First-principles data

[r2SCAN+rVV10] chalcopyrite GaInAs2, neutral indium vacancy defect (remark: unsure): change in total cell magnetization due to one vacancy = 0.00 Bohr magnetons
[DFT (r2SCAN)] MnIr3PtGa3 (I41/amd), (112) surface: γ_surf = 1.48 J/m2
[hybrid DFT (HSE06)] Mo2SnK2O8 (R3m): theoretical min. direct gap = 3.69 eV, theoretical band gap with SOC = 3.61 eV, density = 3.89 g/cc, signed distance to the hull of all other phases (positive above) = 57 meV atom⁻¹
[DFT (r2SCAN)] calcite-type strontium carbonate: incompressibility = 69 GPa; vs experiment: SrCO3 (Pnma): bulk modulus 64 GPa (Brillouin scattering)
[DFT (r2SCAN)] Al8Ca3Na2Te16 (P222): ΔEf = -0.90 eV/atom
[DFT (r2SCAN)] NbNiSr2O6(211) surface (I4/m): γ_surf = 1.14 J/m2
[hybrid DFT (HSE06)] Al2CuAgO4 (P-6m2): ΔEf = -2.11 eV/atom
[the study of a defect (r2SCAN, along one configuration coordinate)] AgInSiSe4 (I-4), Al on Si's site: FWHM of the defect emission band at 300 K = 0.27 eV, HR factor of the defect = 8.6
[HSE06+TS (on r2SCAN+rVV10's structures)] 1T-SiTe2 (P-3m1), scheme: MBD-FI, parts: layers: exfoliation energy from HSE06 with the Tkatchenko–Scheffler correction = 18.7 meV Å⁻²
[DFT (r2SCAN)] InLa3O6(11-2) surface (P21/c): γ_surf = 0.93 J/m2
[r2SCAN+rVV10] BaHgTe2 (Pa-3), (100) surface: γ_surf = 0.32 J/m2
[DFT (r2SCAN)] K3S2H3Se (P-1): incompressibility = 15 GPa
[DFT (r2SCAN)] Rb2B3C22 (P-62m): ΔEf = -0.07 eV/atom
[r2SCAN+rVV10] Ga4SbAs3 (I-42m): magnetic moment = 0.00 μB/atom
[DFT (r2SCAN)] GaFe2 (Pnma): largest local moment = 2.72 Bohr magnetons, magnetic polarization J = 1.58 T, magnitude of the spin polarisation of the Fermi-level density of states = 21 %, energy by which FM order is favored over the best competing order = 102 meV per magnetic atom
[DFT (r2SCAN)] MoZr2BCN(010) surface (Cmcm): work function = 2.04 eV
[r2SCAN+rVV10] Rb2LaSb4O12F (R-3): magnetic moment = 0.00 μB/atom
[DFT (r2SCAN)] AlRbTe2(110) surface (I4/mcm), against: water: IE (semilocal DFT) = 3.32 eV, χ (semilocal DFT) = 1.04 eV
[DFT (r2SCAN)] Ga2Ge2O7 (P21/c): minimum directional electron effective mass = 0.31 mₑ, heaviest principal electron mass = 0.33 mₑ, vertical energy gap from the conduction band edge to the next band up = 2.52 eV, minimum energy separation to the next conduction band for states near the CBM = 2.16 eV, energy of the lowest opposite-spin conduction state above the conduction band minimum = 0.00 eV, smallest principal effective mass of holes = 1.33 mₑ
[revTPSS] Ga2Hf3B4 (P-3m1): density = 10.38 g/cc, DOS at EF = 0.46 per eV per atom
[DFT (r2SCAN)] Ga16Co7Sc (I4/mmm): ΔEf = -0.17 eV/atom
[rev-vdW-DF2] MoTaSe (P4/nmm): ΔEf = -0.34 eV/atom
[DFT (r2SCAN)] zirconium monosilicide (P213): ΔEf = -0.48 eV/atom; vs experiment: ZrSi (phase not stated): formation enthalpy -155 kJ/mol (298 K)
[DFT (r2SCAN)] Ni2NaSbTe2 (P63/mmc): ΔEf = -0.43 eV/atom